Computed values

Compound  Symmetry  Case  Functional  Remark  Volume [Å³ per atom]  measured
PtNiSi  P3m1  -  GGA-PBEsol  -  13.2  -
BeCu2SiTe4  I-4  -  PET-OMat-S (machine-learned potential)  -  25.4  -
CdI2-type hafnium disulfide  -  +1% uniaxial strain along [1-100]  rev-vdW-DF2  -  22.2  -
Rb2TlInO4  P2/m  -2% biaxial strain in the (010) plane  r²SCAN  -  15.8  -
AuGeSb  P2_13  -  GGA-PBEsol  -  21.8  -
Sr2CaSnO  P4/mmm  -  B1WC  -  25.0  -
ordered MgS0.5Te0.5  P3m1  at 2 GPa  r²SCAN  -  26.6  -
Sr3SSe2  P-3m1  -  HSE  -  29.7  -
ordered Ba0.5Sr1.5Zn  P4mm  -  HISS  -  40.6  -
wurtzite beryllium oxide  P6_3mc  +1.5% biaxial strain in the (11-20) plane  PET-MAD-S 1.6+D3(BJ) (machine-learned potential)  -  6.9  unstrained BeO (P63mc): volume 6.90 Å³/atom (diffraction)
ordered In0.5Al0.5N  R3m  -0.8% biaxial strain in the (10-10) plane  PET-OMat-S (machine-learned potential)  -  13.1  -
Zr3S2  I4/mmm  -  rVV10  -  19.9  -
niobium diselenide  R-3m  -  HSE06+D3(BJ)  -  20.4  NbSe2 (P-6m2): volume 22.24 Å³/atom (diffraction)
Mg3TaN3  Cmcm  +2% biaxial strain in the (100) plane  r²SCAN+SOC  -  13.4  -
MgGeS3  R-3  -  LDA  -  18.4  -
wolframite-type nickel molybdate  P2/c  -3% biaxial strain in the (001) plane  r²SCAN  not the ground state  10.1  -
Ga2GeSe  I-42d  -  PBEsol+D3(BJ)  -  23.0  -
Zn4InHg3Al4  I4mm  -  r²SCAN  -  18.8  -
Cu2Ag  Cmcm  -  r²SCAN+SOC  -  13.5  -
BaHSI  P6_3mc  -  WC  -  32.5  -
HfTa4NbC6  P3m1  -  PET-MAD-S 1.6 (machine-learned potential)  -  11.3  -
Zr4AuGe  I422  -  r²SCAN  -  20.7  -
rhombohedral perovskite BiAlO3  -  -  MACE-MPA-0 (machine-learned potential)  -  11.6  -
In3RhGa2  Immm  -  HSE  -  20.2  -
SbNO  Cc  -  HSE  -  20.9  -
Pt6InSi  P4/mmm  -  r²SCAN  -  15.4  -
VW  Fd-3m  -  r²SCAN+SOC  -  14.6  -
ScAlO3  R-3c  -  r²SCAN  -  9.4  ScAlO3 (Pnma): volume 9.30 Å³/atom (283 K, diffraction)
SnZrS3Se  Cm  -  r²SCAN+D3(BJ)  -  24.0  -
Na4BaSr3As4  P-43m  -  GGA-PBEsol  -  31.2  -
In2Al2PAs3  P-4m2  -1% biaxial strain in the (110) plane  HSE  -  24.6  -
In2O3  Pbcn  -1.5% biaxial strain in the (010) plane  r²SCAN  -  12.1  unstrained In2O3 (R-3c): volume 12.61 Å³/atom (diffraction)